Simulation summary

BeGeAs2(11-20) surface (R3m), 5.7 Å thick film by PBEsol -> calculated bandgap 0.0 eV
B2 AuMg, neutral magnesium vacancy (V_Mg), 32-atom host supercell by PBEsol -> mean outward NN displacement Δr around the defect -0.025 Å, maximum displacement of a host atom from its unrelaxed position 0.047 Å
Ni2GeSi (P21) by PET-OMat-S (machine-learned potential) -> atomic volume 12 Å3/atom
Sn3HfO8 (C222), nitrogen-for-oxygen substitution (N_O) (site 3 of 3), 4.17% N substitution by r2SCAN -> cell spin magnetic moment 1 Bohr magnetons, maximum atom-resolved spin moment 0.626 Bohr magnetons
Zr2TiMoSi8 (P2) by r2SCAN (remark: doubtful: it includes the strain energy of another functional's geometry) -> heat of formation -0.5 eV/atom
MoWSe2Te2 (P3m1), titanium-for-tungsten substitution (Ti_W), 1-in-4 replacement by LDA (remark: doubtful) -> cell spin magnetic moment 0.344 Bohr magnetons, maximum atom-resolved spin moment 0.077 Bohr magnetons
Al6NiCoRu4 (Cmmm) by SevenNet-0 (machine-learned potential) -> heat of formation -0.7 eV/atom
WCr3Ta4N8 (P-6m2) by PET-OMat-S (machine-learned potential) -> heat of formation -0.8 eV/atom
C54 TiGe2(001) surface, 11.0 Å thick film by PBEsol (remark: doubtful: it includes the strain energy of another functional's geometry) -> surface energy per unit area 1.8 J/m²
Ge3Si3N8 (R-3m), neutral germanium-on-silicon antisite (Ge_Si) (4-fold site), 28-atom supercell, elemental reference states by PBE -> energy of formation 1.9 eV
O3-CoLiO2, fluorine-for-oxygen substitution (F_O), 1-in-14 replacement by HSEsol -> calculated largest energy gap near the Fermi level 1.666 eV, calculated HOMO-LUMO energy gap ΔE_HL 0.994 eV, cell spin magnetic moment 1 Bohr magnetons, maximum atom-resolved spin moment 0.371 Bohr magnetons
Al2GaInN4(100) surface (I-4), 6.8 Å thick film by PET-OMat-S (machine-learned potential) -> surface energy per unit area 2.4 J/m²
Ga4B2Sb3P3 (P1) by HSEsol (remark: doubtful: it includes the strain energy of another functional's geometry) -> Ga2BP3–Ga2BSb3 mixing energy (Cc endmembers as reference) 91.32 meV per atom
Sb2SeTe2(010) surface (Cm), 8.4 Å thick film by RPBE+D3 -> calculated minimum vertical band gap 1.075 eV [measured: bulk Sb2SeTe2 (alloy, R-3m): band gap 0.24 eV (300 K, infrared transmission)]
Pt4Si3Ge (Pm) by PBE -> electronic DOS in a window of about ±0.4 eV centered on the Fermi energy 0.263 states/eV per atom, PtSi–PtGe mixing energy (Pnma endmembers as reference) 4.168 meV per atom
Sn2Pb3S4Se(11-20) surface (R3m), 6.4 Å thick film by PBE -> ionization potential (IP) 4.4 eV